DFT results

1. tetragonal BaO₂ in I4/mmm, +2.4% equibiaxial strain in (001): r²SCAN strain energy per atom 9.436 meV per atom, average in-plane normal stress (+ tensile, − compressive) 3.863 GPa
2. La3ScN in Pm-3m: MACE-MPA-0 (machine-learned potential) V/N 28 Å³ per atom
3. carobbiite (KF), external pressure of 15 GPa: rSCAN V/N 15 Å³ per atom [lab value: KF (Fm-3m) at ambient pressure: volume = 19.11 Å³/atom (diffraction)]
4. trigonal Nb₂C in P-3m1, external pressure of 3 GPa: WC N(E) within ~0.2 eV of EF 0.478 states/eV per atom, mean Fermi speed 3.093 10⁵ m/s
5. HfZrV2N4 in P4/mmm: PBEsol isotropic aggregate VS 4.308 km/s, Debye temperature from elastic constants 654.1 K
6. hexagonal LaAuGe in P6₃mc: r²SCAN V/N 24 Å³ per atom [lab value: volume = 23.45 Å³/atom (diffraction)]
7. cubic TaSi in Pm-3m: PBEsol ΔHf -0.2 eV atom⁻¹
8. zinc-blende LiI: PBEsol V/N 32 Å³ per atom [lab value: LiI (Fm-3m): volume = 27.00 Å³/atom (diffraction)]